{"formula": "Cd2 Ge1 Li1", "sg": "#216", "case": "at 3 GPa", "xc": "r2SCAN", "average volume per atom [Å^3/atom]": 19}
{"formula": "B2 RuNb", "sg": "#221", "xc": "PET-OMat-S (machine-learned potential)", "average volume per atom [Å^3/atom]": 16, "lab value": "volume = 16.14 Å³/atom (diffraction)"}
{"formula": "Cu4 Ge2 Hf3", "sg": "#189", "case": "+3.6% uniaxial strain along [11-20]", "xc": "r2SCAN", "average volume per atom [Å^3/atom]": 16}
{"formula": "K2 Nb1 O6 Ta1", "sg": "#123", "case": "+1% biaxial strain in the (110) plane", "xc": "PBE", "average volume per atom [Å^3/atom]": 13}
{"formula": "Ta4Ru2C3N3", "sg": "P-62m", "xc": "PBE+rVV10L", "average volume per atom [Å^3/atom]": 11}
{"formula": "Al4 Cu1 Ru1", "sg": "#65", "case": "-1% biaxial strain in the (100) plane", "xc": "PBEsol", "average volume per atom [Å^3/atom]": 14}
{"formula": "Al1 Bi2 O6 Ru1", "sg": "#123", "xc": "PBE", "average volume per atom [Å^3/atom]": 12}
{"formula": "O7 Sc1 Si2 Y1", "sg": "#5", "xc": "MACE-MPA-0 (machine-learned potential)", "average volume per atom [Å^3/atom]": 13}
{"formula": "N1 V1", "sg": "#194", "xc": "CHGNet 0.3.0 (machine-learned potential)", "average volume per atom [Å^3/atom]": 9, "lab value": "N1 V1 (Fm-3m): volume = 8.77 Å³/atom (diffraction)"}
{"formula": "O8 Si1 Sn3", "sg": "#10", "case": "at 10 GPa", "xc": "r2SCAN", "average volume per atom [Å^3/atom]": 11}
{"formula": "SnTe2", "sg": "P-3m1", "xc": "PBE+D3(BJ)", "average volume per atom [Å^3/atom]": 30}
{"formula": "zinc-blende ZnS", "sg": "#216", "xc": "PBE", "average volume per atom [Å^3/atom]": 20, "lab value": "volume = 19.84 Å³/atom (diffraction)"}